revPBE+D3(BJ) gives cinnabar (HgS) (P3221) (-1% biaxial strain in the (0001) plane) (remark: without LO-TO splitting) a highest phonon wavenumber at q = 0 (without LO–TO splitting) of 311 1/cm. In experiments on unstrained HgS (P3121), the highest zone-centre phonon is 342 cm⁻¹ (Raman and infrared spectroscopy).
AM05 predicts that L12 Mg3In (Pm-3m) (remark: without LO-TO splitting) has a highest phonon wavenumber at q = 0 (without LO–TO splitting) of 246 1/cm.
PBE+D3(BJ) predicts that ordered Hf$_{0.5}$Zr$_{0.5}$S$_{2}$ (P2/m, #10) (remark: without LO-TO splitting) has a highest phonon wavenumber at q = 0 (without LO–TO splitting) of 329 1/cm.
DFT-PBE predicts that CdSe (Fm-3m) (remark: without LO-TO splitting) has a highest phonon wavenumber at q = 0 (without LO–TO splitting) of 81 1/cm. When CdSe (wurtzite, P63mc) is measured, the zone-centre TO phonon is 20.5 meV (4 K).